## LiNb$_3$O$_8$ (P2$_1$/c)
r2SCAN meta-GGA results
average volume per atom: 11.5 Å^3/atom
measured: volume 11.39 Å³/atom (diffraction)

## Ni$_4$SiO$_7$ (P6$_3$), double counting: following, bands: r2scan, kelvin: 600, wavelength: 633
r2SCAN+DMFT at 600 K with no U on the anions results
PM-state gap in the DMFT optical-response calculation: 1.3 eV
DMFT reflectance at 633 nm: 25 %
DMFT absorption coefficient at 633 nm: 16.9 per μm
E(α = 5 μm⁻¹) in DMFT (insulator): 1.3 eV
solar-weighted absorptance of a 200 nm layer from dynamical mean-field theory: 68 %

## AgCuZnAlSe$_4$ (I-4)
r2SCAN+rVV10 results
G: 15 GPa
tensile modulus: 42 GPa

## Ba$_{12}$Hf$_6$Zr$_5$TiO$_{36}$ (C2/m)
r2SCAN meta-GGA results
energy relative to the most stable decomposition products: 3 meV per atom

## TaMo$_2$Si$_6$ (C222)
r2SCAN meta-GGA results
mass per unit volume: 7.31 g/cm3
energy relative to the most stable decomposition products: 38 meV per atom
cohesion energy: 5.66 eV per atom
electronic density of states at the Fermi level N(E$_F$): 0.25 per eV per atom

## PtP2S6 (C2)
r2SCAN+rVV10 results
magnetization M: 0.00 μB/atom

## Sr2SnO4 (P-62m), (11-21) surface
r2SCAN meta-GGA results
specific surface energy: 1.08 J m-2

## HgTaO3 (P41212)
DFT (PBEsol) results
magnetization M: 0.00 μB/atom

## MgZn2As2 (P42/nmc)
HSE06 hybrid DFT results
theoretical band gap: 1.28 eV

## TiVC$_2$ (I4$_1$/amd)
DFT (PBEsol) results
mass per unit volume: 5.50 g/cm3
energy relative to the most stable decomposition products: 33 meV per atom
electronic density of states at the Fermi level N(E$_F$): 0.31 per eV per atom

## 24R-SiC (R3m)
HSE06 hybrid DFT results
theoretical direct gap E$_g$^dir: 3.81 eV
mass per unit volume: 3.24 g/cm3
energy relative to the most stable decomposition products: -276 meV per atom
measured: SiC (3C, F-43m): smallest direct gap 6.0 eV (298 K); SiC (α, P63mc): density 3220 kg/m³ (298 K)

## Ta7Mo2Ga3 (P42/mmc), (102) surface
r2SCAN meta-GGA results
specific surface energy: 2.42 J m-2

## HfVF$_6$ (Fm-3m)
PBE0 results
formation energy from the elements: -3.73 eV per atom

## ZrSnO$_4$ (Pmmm)
r2SCAN meta-GGA results
formation energy from the elements: -2.77 eV per atom

## CuAu-ordered Ga$_{0.5}$Al$_{0.5}$N (P-4m2), temperature: 300
HSE06 hybrid DFT results
lattice thermal conductivity (LTC) along the highest-LTC direction, HSE06-BTE, 300 K: 161.80 W/m·K
orientation-averaged phonon thermal conductivity at 300 K excluding phonon-isotope scattering (BTE with the HSE06 hybrid functional): 158.62 W/m·K
fraction of the scattering of heat-carrying phonons arising from four-phonon (4ph) processes in an HSE06 Boltzmann transport calculation at 300 K: 2.1 %
phonon MFP at 50% of cumulative κ$_L$ at 300 K from the HSE06 Boltzmann transport equation: 340.3 nm
a-axis lattice thermal conductivity at 300 K (BTE, HSE06): 161.80 W/m·K
lattice thermal conductivity κ$_b$ at 300 K from HSE06 BTE calculations: 161.80 W/m·K

## AlB2-type BaGa$_2$ (P6/mmm)
r2SCAN+rVV10 results
magnetization M: 0.00 μB/atom